DFT results

ordered Rb₀.₅Na₀.₅HO (space group Pm, monoclinic) by DFT-PBE → static permittivity 11.7
dhcp Co (space group P63/mmc), (0001) surface, 6.0 Å film by AM05 → work function 4.78 eV [experimental value: Co (hcp, P63/mmc): work function = 5.1 eV ((0001) face, 300 K, photoemission)]
Rb₂CrF₆ (rubidium chromium fluoride) (space group Fm3̄m, cubic) by DFT-PBE → largest spin moment on one atom 1.994 μB
ScInGa₂O₆ (scandium indium gallium oxide) (space group P3m1, trigonal) by r2SCANh → calculated widest gap near the Fermi level 3.442 eV, calculated gap between filled and empty levels 3.442 eV
NbTiO4 (space group I-4m2), (100) surface, 5.9 Å film by DFT-PBEsol → surface energy 0.80 J/m²
RbMg₄YSb₄ (rubidium magnesium yttrium antimonide) (space group P2/m, monoclinic) by rSCAN → calculated band gap 0.60 eV
α-PbO2-type TiO₂ by DFT-PBE → volume 10.5 Å³ per atom [experimental value: TiO2 (P42/mnm): volume = 10.41 Å³/atom (diffraction)]
LiPdGa2 (space group Fm-3m), Pb substituting for Ga, 1 in 16 by DFT-PBE → substitution energy 1.06 eV
Li₂TiMoO₆ (lithium titanium molybdenum oxide) (space group R3, rhombohedral), Zn_Li (6-fold site), dopant: Zn, 12.5% by DFT-PBE → lattice constant a 5.113 Å, lattice constant c 13.78 Å, mean distance from the doped site to its 6 nearest neighbours 2.132 Å, change in volume per atom 0.358 %
Cs2SnI6 (space group Fm-3m), (111) surface, 13.9 Å film by DFT-r2SCAN (remark: doubtful: it includes the strain energy of another functional's geometry) → surface energy 0.06 J/m²
ordered In₀.₂₅Ga₀.₇₅Se₀.₇₅S₀.₂₅ (space group P3m1, trigonal), Se_S⁰, 32-atom simulation cell by PBE+D3(BJ) → mean outward shift of the defect site's first shell of neighbours 0.048 Å, largest shift of a host atom 0.049 Å
Ge₄Bi₃SbTe₁₀ (space group Pm, monoclinic) by MACE-MPA-0 (machine-learned potential) → volume 33.4 Å³ per atom
ordered PbBiFeZr₀.₅Ti₀.₅O₆ (space group C2, monoclinic) by HSEsol (remark: not the ground state) → largest spin moment on one atom 4.134 μB
Al₂O₃ (aluminum oxide) (space group R3̄, rhombohedral), (112̄0)-oriented surface, 7.3-Å-thick slab by DFT (LDA) → ionization potential 7.65 eV
CdCl₂ (cadmium chloride) (space group R3̄m, rhombohedral), freestanding sheet, 1-layer by PBEsol+D3 → ionization potential 8.04 eV
ZrSn₂Se₆ (zirconium tin selenide) (space group C2/m, monoclinic), freestanding sheet, 1-layer by r2SCAN+rVV10 → ionization potential 6.21 eV
TaSi2, (0001) film, about 9 Å thick, with Al for the outermost Si by DFT-PBEsol → density of states within about 0.2 eV of the Fermi level 0.543 states/eV per atom
AlB₃P₄ (space group C2/m, monoclinic), freestanding sheet, 1-layer by rVV10 → calculated smallest direct gap 0.599 eV
ordered Hf₀.₅Zr₀.₅Sn₂S₄Se₂ (space group P1, triclinic) by DFT-HSE06 → calculated widest gap near the Fermi level 1.326 eV, calculated gap between filled and empty levels 1.326 eV
TiSnS₄ (titanium tin sulfide) (space group P3̄m1, trigonal), Br_S (next to 3 Ti), (0001)-oriented, in-plane biaxial strain of -1.2%, 1 of 16 sites doped by DFT (LDA) → substitution energy -0.57 eV
Ag2HgSiTe4 (space group I-42m), (100) surface, 12.6 Å film by DFT-r2SCAN → electron affinity 4.55 eV
bcc Ba by PET-OMAD-S (machine-learned potential) → volume 58.3 Å³ per atom [experimental value: volume = 62.50 Å³/atom (5 K, diffraction)]
TiPtSi2 (space group Pm) by DFT-PBE → density of states within about 0.4 eV of the Fermi level 0.586 states/eV per atom
ScTiCo4 (space group F-43m), neutral Co vacancy, 24-atom cell, from the pure elements by SevenNet-l3i5 (machine-learned potential) → defect formation energy 1.50 eV
TiS (titanium sulfide) (space group P6̄m2, hexagonal), (112̄0)-oriented surface, 11.3-Å-thick slab by WC → density of states within about 0.2 eV of the Fermi level 0.820 states/eV per atom
ordered Ga₀.₈Al₀.₂P₀.₂As₀.₈ (100) (space group Imm2, orthorhombic), 4.0-Å-thick slab by DFT-r2SCAN (remark: doubtful: the k-points may have missed a band edge, or a crossing of bands) → electron affinity 3.59 eV
InGaO₃ (indium gallium oxide) (space group R32, rhombohedral) by HSE06@PBE → calculated band gap 3.22 eV [experimental value: InGaO3 (β-Ga2O3 type, C2/m): band gap = 3.3 eV (approximate)]
Au₅CuSn₆ intermetallic (space group P3̄m1, trigonal), v_Au⁰ (site 3 of 3), vs. pure elements, 36 atoms/cell by MACE-MPA-0 (machine-learned potential) → defect formation energy 0.52 eV
HfZrO4 (space group P21/m), (010) surface, 5.4 Å film by DFT-PBEsol → electron affinity 2.79 eV
CdHgS2 (space group P3m1), (11-20) surface, 8.3 Å film by r2SCAN+rVV10 (remark: doubtful: it includes the strain energy of another functional's geometry) → surface energy 0.42 J/m²
Nb2CO2Se (space group P21), neutral Nb vacancy (next to 1 C and 3 O), 24-atom cell, from the pure elements by DFT-PBE (remark: doubtful: it includes the strain energy of another functional's geometry) → defect formation energy 4.36 eV
ThCu2 (space group P6/mmm), (11-20) surface, 10.8 Å film by DFT-r2SCAN → surface energy 1.62 J/m²